ordered Ga1.5Al1.5Sb1.5As0.5Bi in Cm, No. 8 (P = 1.5 GPa) was studied in PET-MAD-S 1.6 (machine-learned potential), where its volume equals 28.1 Å³ per atom.
Within PET-OMat-S (machine-learned potential), the Ru-Cu compound Ru2Cu in I4/mcm, No. 140 is found to have an energy of formation of 0.45 eV per atom.
Within DFT-PBEsol, the cesium chromium iodide CsCrI3 in P6_3/mmc, No. 194 is found to have a net moment of 0.80 μB per atom.
SiC in P63/mmc was studied in r2SCAN+rVV10, where its calculated smallest direct gap equals 1.104 eV. When SiC (3C, F-43m) is measured, the smallest direct gap is 5.8 eV (X5v-X1c critical point transition, assigned with band calculation, reflectivity).
SnZr3Ge4 in P3m1 was studied in DFT-PBE, where its energy of formation equals 0.06 eV per atom.
Within DFT-r2SCAN, ordered Mg0.5Cd0.5S in R3m, No. 160 is found to have a mean electron mass of 0.22 electron masses.
Within PET-OMat-S (machine-learned potential), NiAs-type NiSb (ε_biax = +0.75% in the (0001) plane) is found to have a volume of 17.6 Å³ per atom. Experimentally, unstrained NiSb (P63/mmc) has a volume of 17.22 Å³/atom (diffraction).
CdSiN2 in R3m, No. 160 (+1% biaxial strain parallel to (0001), zero out-of-plane strain) was studied in DFT-PBEsol, where its lowest optical phonon at the zone centre (negative if imaginary) equals 117.5 cm⁻¹.